{"formula": "F3OPa", "sg": "Cmcm, no. 63", "xc": "r2SCAN+rVV10", "net magnetic moment μ [Bohr magnetons per atom]": 0.00}
{"formula": "lithium strontium vanadate", "sg": "P31c, no. 159", "xc": "r2SCAN", "formation enthalpy [eV/atom]": -2.89}
{"formula": "potassium hexaiodotellurate", "sg": "I4/m, no. 87", "xc": "HSE06", "calculated band gap [eV]": 2.14, "experimental value": "K2TeI6 (P21/c): optical gap 1.38 eV (optical)"}
{"formula": "Au4PmZn", "sg": "F-43m, no. 216", "xc": "r2SCAN", "density ρ [g/cm^3]": 13.87, "energy relative to the most stable decomposition products [meV per atom]": 180, "electronic density of states at the Fermi level N(E_F) [per eV per atom]": 0.65}
{"formula": "C7H5N3S2", "sg": "P1", "xc": "r2SCAN+D4", "formation enthalpy [eV/atom]": 0.19}
{"formula": "Be4Ni2Ti3Tl", "sg": "P4/mmm, no. 123", "xc": "the learned potential PET-OMATPES, at its own relaxed structure and not DFT's", "equilibrium volume predicted by a machine-learned interatomic potential [Å³ per atom]": 12.56, "formation energy ΔE_f with structures relaxed and evaluated by a machine-learned interatomic potential [eV/atom]": -0.161, "ΔE_MLIP vs. competing phases (all phases MLIP-relaxed) [meV per atom]": 153}
{"formula": "CsCuSe3Zn2", "sg": "Ama2, no. 40", "case": "element: Cs", "xc": "a learned potential, harmonic, on a structure that the potential relaxed and DFT didn't", "lowest Γ-point optical phonon frequency from a machine-learned potential (negative if imaginary) [cm⁻¹]": 47, "MLIP highest zone-center phonon frequency without the non-analytical correction [cm⁻¹]": 270, "lowest cell-doubling zone-boundary phonon frequency (MLIP, imaginary modes shown as negative) [cm⁻¹]": 32, "imaginary soft-mode frequency from an ML potential (most negative value, 0 if none) [cm⁻¹]": 0, "maximum phonon frequency (machine-learning potential) [cm⁻¹]": 275, "⟨ω_ph⟩ (ML potential) [cm⁻¹]": 129}
{"formula": "AlLiS4Zn2", "sg": "I-4, no. 82", "xc": "r2SCAN", "volume [Å³ per atom]": 19.5}
{"formula": "Cu2SnTe3", "sg": "Cc, no. 9", "xc": "HSE06", "volume [Å³ per atom]": 29.1}
{"formula": "Ba2Cl6Mg", "sg": "P-31m, no. 162", "xc": "r2SCAN0", "formation enthalpy [eV/atom]": -2.58}
{"formula": "potassium hexafluoroprotactinate(V)", "sg": "P-31c, no. 163", "xc": "HSE06", "calculated direct band gap [eV]": 6.86}
{"formula": "BeB2O4", "sg": "Cc", "case": "no spin", "xc": "r2SCAN", "volume [Å³ per atom]": 7.1}
{"formula": "LiPSr", "sg": "P6_3/mmc, no. 194", "xc": "HSE06", "calculated direct band gap [eV]": 2.16, "density ρ [g/cm^3]": 3.15, "energy relative to the most stable decomposition products [meV per atom]": -65}
{"formula": "Gd2HN2", "sg": "Cm, no. 8", "xc": "r2SCAN", "density ρ [g/cm^3]": 8.44, "energy relative to the most stable decomposition products [meV per atom]": 64, "cohesion energy [eV/atom]": 5.37}
{"formula": "Cs2SnF6", "sg": "P-62m", "xc": "HSEsol", "net magnetic moment μ [Bohr magnetons per atom]": 0.00}
{"formula": "FeMnO6Sc2", "sg": "P2_1/c, no. 14", "xc": "r2SCAN", "calculated band gap [eV]": 0.53}